MoSe$_4$Sn (P$\bar{6}$m2, no. 187), +1.5% biaxial strain in the (0001) plane / DFT (LDA) / volume: 21.8 Å³/atom
BaO (P4/nmm, no. 129) / rev-vdW-DF2 / volume: 21.3 Å³/atom
YMoPt2 (Amm2) / SevenNet-0 (machine-learned potential) (remark: doubtful: it relaxed to a cell whose proportions differ from the given one's by over 8%) / volume: 18.7 Å³/atom
ordered Hf$_{0.25}$Zr$_{0.75}$O$_2$ (Pm, no. 6), +1.2% biaxial strain in the (001) plane / DFT (PBEsol) / volume: 11.8 Å³/atom
CoH$_2$O$_5$Se (C2/c, no. 15) / PET-OMat-S (machine-learned potential) / volume: 11.2 Å³/atom
W2MoO9 (Cmmm) / PET-MAD-S 1.6 (machine-learned potential) / volume: 14.9 Å³/atom
Pd (Fm$\bar{3}$m, no. 225) / DFT (PBE) / volume: 15.3 Å³/atom [experimental value: volume = 14.75 Å³/atom (diffraction)]
CuI$_4$In (P2/m, no. 10), at 1.5 GPa / r²SCAN+D3(BJ) / volume: 31.2 Å³/atom
marcasite FeTe2 (Pnnm), +1% uniaxial strain along [010] / PET-OMat-S (machine-learned potential) / volume: 21.4 Å³/atom [experimental value: unstrained FeTe2 (Pnnm): volume = 21.44 Å³/atom (diffraction)]
AsCsF$_6$ (R$\bar{3}$, no. 148) / DFT (LDA) / volume: 15.1 Å³/atom
ordered In$_{0.75}$Ga$_{0.25}$Se$_{0.5}$S$_{0.5}$ (P3m1, no. 156) / PET-OMat-S+D3(BJ) (machine-learned potential) / volume: 26.7 Å³/atom
Al$_5$GaP$_6$ (P31m, no. 157), -0.8% biaxial strain in the (0001) plane / r²SCAN+D3(BJ)-ATM / volume: 20.1 Å³/atom
Pb2SnTiO6 (P4/mmm), at 12 GPa / DFT (PBEsol) / volume: 12.1 Å³/atom
ordered Hf$_{0.5}$Zr$_{0.5}$GeO$_4$ (Pmmm, no. 47), +1% biaxial strain in the (001) plane / PET-OMAD-S+D3(BJ) (machine-learned potential) / volume: 11.2 Å³/atom
CsTlTiF6 (P3m1), -3% uniaxial strain along [11-20] / PET-OMat-S (machine-learned potential) / volume: 19.8 Å³/atom
Ga4SbAs3 (P-43m) / SevenNet-l3i5 (machine-learned potential) / volume: 25.2 Å³/atom